Computed values

| Crystal | Symmetry | System | Functional | Result | lab value |
|---|---|---|---|---|---|
| hexagonal perovskite rubidium nickel chloride | - | (0001) in-plane biaxial strain of -0.75% | B3LYP | net magnetization 0.4 μB/atom | - |
| Zn₂GeSiN₄ | P2₁ | (001) in-plane biaxial strain of -3% | PBEsol | E_strain 23.59 meV per atom; mean in-plane stress σ_∥ (positive = tensile) -11.56 GPa | - |
| Ga₃AlO₆ | R3 | (0001) in-plane biaxial strain of +3% | PBE | a-axis length 5.151 Å; length of lattice vector c 13.26 Å; density 5.431 g/cc; average distance from each atom to its closest neighbor 1.962 Å; shortest Ga–neighbor distance in the first coordination shell 1.976 Å; maximum first-shell bond length around gallium 2.154 Å | - |
| hcp tantalum metal | P6₃/mmc | - | PBEsol | atomic volume 18 A^3/atom | Ta (P-421m): volume = 18.41 Å³/atom (diffraction) |